Calculated properties

We ran PET-MAD-S 1.6 (machine-learned potential) on Rb2LiLuF6 (Fm-3m, #225) and found that its lowest ω_opt(Γ) (< 0 if imaginary) is 84.81 1/cm.
When ordered Be2Zr0.5Ti0.5 (Immm, #71) (ε_biax = +0.5% in the (001) plane) is calculated with r2SCAN meta-GGA, the lowest ω_opt(Γ) (< 0 if imaginary) is 85.60 1/cm.
We ran HISS on LaIrGa3 (Fmm2, #42) and found that its density of states within about 0.4 eV of the Fermi energy is 0.443 states/eV per atom.
When Cd5HgS5Se (P3m1, #156) is calculated with HSE06 hybrid DFT, the computed band gap is 1.14 eV.
We ran r2SCAN+SOC on HfZrVN3 (P-6m2, #187) and found that its computed band gap is 0.00 eV.
We ran PET-OMat-S (machine-learned potential) on Ag2CuIn (Imm2, #44) (remark: doubtful) and found that its atomic volume is 17.4 Å³/atom.
We ran GGA-PBEsol on Sn3Ge8Si (P3m1, #156) (applied [11-20]–[0001] shear of +6.75%) and found that its lowest ω_opt(Γ) (< 0 if imaginary) is 30.34 1/cm.
As measured, NbC (Fm-3m) has a formation enthalpy of -141 kJ/mol, or -0.731 eV per atom. We ran OFR2 on NbC (P-6m2, #187) and found that its ΔH_f is -0.29 eV/atom.
When ordered ZnS0.25Te0.75 (Cm, #8) is calculated with GGA-PBEsol, the effective mass of electrons is 0.11 mₑ.
When Nb3Sb (Pm-3n) at ambient pressure is measured, the highest zone-centre phonon is 257 cm⁻¹ (single crystal, 283 K, Raman scattering). We ran r2SCAN meta-GGA on A15 Nb3Sb (at 8 GPa) (remark: without LO-TO splitting) and found that its highest phonon wavenumber at q = 0 (without LO–TO splitting) is 263 1/cm.
We ran HSE06 hybrid DFT on K2OsO2BrCl3 (Fmm2) and found that its crystal density is 3.458 g/cm^3, its mean nearest-neighbour (NN) spacing is 2.396 Å, its a-axis lattice constant is 8.927 Å, its lattice parameter b is 10.38 Å, its c-axis lattice parameter is 10.09 Å and its ⟨d_NN⟩ for Cl is 2.390 Å.
We ran GGA-PBEsol on MgCu2GeTe4 (I-42m, #121) (at 2 GPa) and found that its atomic volume is 26.9 Å³/atom.
When BaFe2PAs (I4mm, #107) (uniaxially strained by -1.5% along [100]) is calculated with GGA-PBEsol, the density of states within about 0.2 eV of the Fermi energy is 0.603 states/eV per atom, the strain-induced change in total energy is 1.759 meV/atom and the stress along the uniaxial loading direction (positive for tension) is -2.058 GPa.
When Au2TiSe3 (Imm2, #44) is calculated with r2SCAN meta-GGA, the atomic volume is 24.8 Å³/atom.
When Ti2GeSi3 (Pmm2) is calculated with GGA-PBEsol, the electron-phonon coupling constant λ is 0.520 and the mean free path of electrons at room temperature is 5.951 nm.
When SnTa2S4Se2 (C2/m, #12) is calculated with r2SCAN+D3(BJ) (remark: without LO-TO splitting), the highest phonon wavenumber at q = 0 (without LO–TO splitting) is 374 1/cm.